According to LAK, SrZn₂N₂ (P2/m, #10) (+1.6% axial strain along [100] at fixed cross-section) has a DOS near EF (about ±0.2 eV) of 0.154 states/eV per atom.
At the r2SCAN meta-GGA level, BaSrHfSnO6 (Pmmm) (remark: doubtful) shows a hole effective mass mh* harmonically averaged over directions of 1.197 m_e.
At the DFT-LDA level, Heusler Ni₂ScIn shows a computed energy band gap of 0.0 eV.
At the DFT (PBE) level, NdV₂Fe₁₀ (Immm, #71) shows a ΔHf of 0.0 eV atom⁻¹.
At the CHGNet 0.3.0 (machine-learned potential) level, In3GaP2As2 (Amm2) (at 2 GPa) shows a volume of 25 Å^3/atom.
At the r2SCAN meta-GGA level, WMoN₂ (Pmm2, #25) (under uniaxial strain of -1.5% in the [100] direction) shows a volume of 10 Å^3/atom.
According to HSEsol, wurtzite AlN (P63mc) (+0.8% biaxial strain in the (10-10) plane) has a computed energy band gap of 5.7 eV. In the lab, unstrained AlN (wurtzite, P63mc) shows a band gap of 6.02 eV (298 K).
At the SevenNet-l3i5 (machine-learned potential) level, LiInS2 (P3m1) shows a volume of 24 Å^3/atom. Experimentally, LiInS2 (Pna21) has a volume of 22.43 Å³/atom (diffraction).
According to r2SCAN meta-GGA, Cr₃GaO (Pm3̄m, #221) (pressure: 15 GPa) has a lowest Γ-point phonon frequency excluding acoustic modes (imaginary reported as negative) of -94.20 cm⁻¹.
According to RPBE+U, HfZrO₄ (I4̄m2, #119) has a computed energy band gap of 4.2 eV.
At the DFT (PBEsol) level, LaPd₂Si (R3̄m, #166) shows a volume of 20 Å^3/atom.
According to r2SCAN+rVV10, Re₂RuB₂ (P4/mbm, #127) (remark: doubtful: it includes the strain energy of another functional's geometry) has a ΔHf of -0.1 eV atom⁻¹.
According to r2SCAN meta-GGA, Ta₃NbO₁₀ (Pmm2, #25) (under uniaxial strain of +4.5% in the [001] direction) has a hole effective mass mh* harmonically averaged over directions of 1.855 m_e, a strain energy per atom of 20.80 meV/atom and a uniaxial stress σ (positive in tension) of 10.85 GPa.
According to r2SCAN meta-GGA, HfTi₃Si₄ (P2₁/m, #11) (ordering with P21/m symmetry, 40% of pairs unlike) has a DOS near EF (about ±0.4 eV) of 0.349 states/eV per atom and an energy relative to the Pm ordering of 3.807 meV/atom.
According to SCAN, KTiOSe (Pmm2) (+1.5% biaxial strain in the (100) plane, other dimensions held) has a maximum atom-resolved spin moment of 0.888 μ_B.
At the DFT (PBEsol) level, Cs₆CoZnCl₁₀ (I4̄2m, #121) shows a cell parameter a of 9.131 Å, a lattice parameter c of 14.29 Å, a volumetric mass density of 3.557 g/cm³ and a mean nearest-neighbour distance of 2.770 Å.
At the DFT-LDA level, Li₂RhIn (F4̄3m, #216) (pressure: 5 GPa) shows a DOS near EF (about ±0.2 eV) of 0.328 states/eV per atom and an average electron speed at the Fermi level of 7.983 10⁵ m/s.
According to r2SCAN+rVV10, MgZnO2 (P3m1) has a hole effective mass mh* harmonically averaged over directions of 0.989 m_e.
At the HSE06@PBE level, Cd₂Zn₂Se₃Te (Cm, #8) shows a computed minimum direct band gap of 1.095 eV.
At the HSEsol level, AgBiO2 (P4mm) shows a computed energy band gap of 1.0 eV.
According to DFT (PBE), Pb₂HfZrO₆ (Pmm2, #25) has a CBM effective mass of 0.33 m_e.
According to DFT (PBEsol), SbBN₂ (R3m, #160) ((0001) plane strained biaxially by -2.4%) has a volume of 10 Å^3/atom.
According to DFT (PBE), Sr₂Bi₂O₅ (P2₁/c, #14) has a ⟨d⟩ from the Sr site to its 5 NNs of 2.581 Å.
According to r2SCAN meta-GGA, hexagonal YGaO₃ (P6₃cm, #185) has a Hill-averaged shear modulus GH of 80.15 GPa, an E_VRH of 208.4 GPa, a stiffness matrix element C11 of 239.2 GPa, a stiffness matrix element C12 of 111.0 GPa, a stiffness matrix element C13 of 144.4 GPa and a stiffness matrix element C33 of 317.5 GPa.